We ran r²SCAN on Nb3TaN4 (R-3m, No. 166) (at 1.5 GPa) and found that its mean atomic volume is 10.7 Å^3/atom.

We ran r²SCAN on SnSi7C8 (P3m1, No. 156) (+1.2% biaxial strain in the (0001) plane) and found that its mean atomic volume is 11.2 Å^3/atom.

We ran PET-OMat-S (machine-learned potential) on PtBeO3 (Cmcm, No. 63) (at 4 GPa) and found that its mean atomic volume is 11.6 Å^3/atom.

When SnMg2SiN4 (I-4, No. 82) is calculated with SevenNet-l3i5 (machine-learned potential), the mean atomic volume is 12.5 Å^3/atom.

When Ga4PAsSb2 (Pm, No. 6) (+2.4% uniaxial strain along [100]) is calculated with GGA-PBE, the mean atomic volume is 26.2 Å^3/atom.

We ran GFN1-xTB (tight binding) on body-centered cubic W (-1% biaxial strain in the (001) plane) and found that its mean atomic volume is 16.9 Å^3/atom. In experiments on unstrained W (Im-3m), the volume is 15.85 Å³/atom (diffraction).

When Sr3Ca3Au2Hg2 (Amm2) (+1% biaxial strain in the (001) plane) is calculated with GGA-PBEsol, the mean atomic volume is 30.6 Å^3/atom.

We ran PET-OMat-S+D3(BJ) (machine-learned potential) on Hf2As2S (P-3m1, No. 164) and found that its mean atomic volume is 20.8 Å^3/atom.